First-principles data

Within PET-MAD-S 1.6 (machine-learned potential), PbSiGe$_2$ [R3m, #160] is found to have a volume of 26 Å³ per atom. Within DFT-PBEsol, rock-salt ZrS is found to have an energy of formation of -1.5 eV per atom. WB$_4$ [Immm, #71] (+1.5% biaxial strain in the (001) plane, other dimensions held) was studied in DFT-PBEsol, where its lowest optical phonon at the zone centre (negative if imaginary) equals 290.1 cm⁻¹. Within DFT-PBEsol, CdSnPBi [R3m] (remark: without LO-TO splitting) is found to have a top optical phonon of 298 cm⁻¹. tetragonal BaTiO3 [P4mm] was studied in SevenNet-l3i5 (machine-learned potential) (remark: without LO-TO splitting), where its top optical phonon equals 561 cm⁻¹. In the lab, it shows a highest zone-centre phonon of 520 cm⁻¹ (tetragonal perovskite, powder, 300 K, Raman spectroscopy). Within DFT-r2SCAN, BaAl$_2$HfO$_6$ [P4/mmm, #123] (at 7.5 GPa) is found to have a mean electron mass of 0.56 electron masses. Within DFT-PBEsol, GaAlO3 [R32] (+1% biaxial strain in the (0001) plane) is found to have a strain normal to the (0001) plane of -0.662 %. Within DFT-r2SCAN, B2 NiAl [Pm-3m] (at 5 GPa) is found to have a calculated band gap of 0.0 eV. In the lab, NiAl (CsCl structure, Pm-3m) at ambient pressure shows a band gap of 0 eV (metallic, no gap). A two-dimensional structure of ordered Ge$_2$PBr$_{0.5}$Cl$_{0.5}$ (+1.5% uniaxial strain in its plane, at right angles to a shortest lattice vector) was studied in DFT (LDA) (remark: doubtful), where its mean electron mass equals 0.54 electron masses. Within DFT-r2SCAN, ordered YIn$_{0.5}$Ga$_{0.5}$O$_3$ [P$\bar{6}$m2, #187] is found to have a volume of 13 Å³ per atom. Within PET-OMat-S (machine-learned potential), AgIn$_2$Au [Cmmm, #65] (remark: without LO-TO splitting) is found to have a top optical phonon of 152 cm⁻¹. RuNi [Pm$\bar{3}$m, #221] was studied in revTPSS, where its density of states within about 0.2 eV of the Fermi level equals 1.153 states/eV per atom and its mean Fermi velocity equals 4.258 10⁵ m/s. Within DFT-PBEsol, Ni$_3$Al$_4$ [C2/m, #12] is found to have an energy of formation of -0.4 eV per atom. ordered Sn$_{0.1}$Si$_{0.4}$Ge$_{0.5}$ [I$\bar{4}$m2, #119] (-1.5% biaxial strain in the (001) plane) was studied in PET-OMAD-S (machine-learned potential), where its volume equals 22 Å³ per atom. CdSb [P6$_3$/mmc, #194] was studied in DFT-PBE, where its density equals 6.957 g/cm³, its mean distance to the nearest neighbour equals 3.058 Å, its lattice constant a equals 4.598 Å, its lattice constant c equals 6.106 Å and its shortest distance from Cd to another atom equals 3.053 Å. Experiment gives CdSb (Pbca) a density of 6.66 g/cm³. Within DFT-PBEsol, delafossite PdCoO2 [R-3m] is found to have a mean Fermi velocity of 4.823 10⁵ m/s. PbTiO$_2$S [P4/mmm, #123] was studied in DFT-PBE, where its lattice constant a equals 3.969 Å, its lattice constant c equals 4.988 Å, its density equals 6.742 g/cm³ and its mean distance to the nearest neighbour equals 2.251 Å. α-Si$_3$N$_4$ (+3% biaxial strain in the (0001) plane) was studied in HSE06@PBE, where its calculated band gap equals 5.5 eV. Experiment gives unstrained Si3N4 (P31c) an optical gap of 5.6 eV (powder, diffuse reflectance edge). ordered Hg$_{0.25}$Zn$_{0.75}$Se$_{0.5}$Te$_{0.5}$ [Pmm2, #25] was studied in PBE+D3(BJ), where its calculated band gap equals 0.3 eV. wurtzite GeC [P63mc] (at 1.5 GPa) was studied in DFT-PBEsol, where its lowest optical phonon at the zone centre (negative if imaginary) equals 149.7 cm⁻¹. Within DFT-PBE, ordered Mg$_{0.25}$Zn$_{0.75}$O [Pmm2, #25] (+0.75% biaxial strain in the (001) plane) is found to have an energy relative to the unstrained cell of 0.455 meV/atom and a mean in-plane stress, positive in tension of 0.733 GPa. calcite-type ScBO$_3$ was studied in HSEsol, where its calculated smallest direct gap equals 6.310 eV. Within DFT-PBEsol, YP [Fm-3m] is found to have a density of 4.526 g/cm³, a mean distance to the nearest neighbour of 2.802 Å, a lattice constant a of 5.603 Å and a mean distance from the Y site to its 6 nearest neighbours of 2.802 Å. In the lab, it shows a density of 4.32 g/cm³ (X-ray) and a = 5.661 Å (X-ray diffraction). BN [Fmm2, #42] (-3.6% biaxial strain in the (010) plane) was studied in optB88-vdW, where its energy relative to the unstrained cell equals 87.59 meV/atom and its mean in-plane stress, positive in tension equals -47.45 GPa. W$_2$MoS$_4$Se$_2$ [P3m1, #156] (-2% uniaxial strain along [0001]) was studied in PBE+D3(BJ), where its lattice constant a equals 3.202 Å, its lattice constant c equals 18.05 Å, its density equals 7.771 g/cm³, its mean distance to the nearest neighbour equals 2.434 Å, its shortest distance from Se to its first shell of neighbours equals 2.525 Å and its longest distance from Se to its first shell of neighbours equals 2.527 Å. Within SevenNet-l3i5 (machine-learned potential), Zr7NbN8 [C2/m] (remark: without LO-TO splitting) is found to have a top optical phonon of 505 cm⁻¹. GdIr9Ge2 [I41/amd] was studied in PBE+U, where its largest spin moment on one atom equals 6.880 μB. HfZr$_4$CN$_4$ [R$\bar{3}$m, #166] (+3% biaxial strain in the (11-20) plane, other dimensions held) was studied in DFT (LDA), where its density of states within about 0.2 eV of the Fermi level equals 0.314 states/eV per atom, its energy relative to the unstrained cell equals 39.93 meV/atom and its mean in-plane stress, positive in tension equals 17.24 GPa. Within DFT-PBE, Fe$_6$Co [C2/m, #12] is found to have a volume of 11 Å³ per atom. GeSb$_2$Te$_4$ [R3m, #160] (+3% biaxial strain in the (0001) plane) was studied in DFT-HSE06 (remark: doubtful: the step to a band edge, which was taken from another method's bands, may not hold here), where its calculated smallest direct gap equals 0.346 eV. LaYV2O6 [P-3m1] (no spin) was studied in DFT-r2SCAN (remark: doubtful: it includes the strain energy of another functional's geometry), where its energy relative to the ferromagnetic start equals 790.1 meV per V atom. wurtzite InSb (+1.5% uniaxial strain along [1-100]) was studied in DFT-PBEsol (remark: doubtful: differences from other cells or methods may come from unequal k-meshes, smearings or other settings), where its lowest optical phonon at the zone centre (negative if imaginary) equals 27.64 cm⁻¹.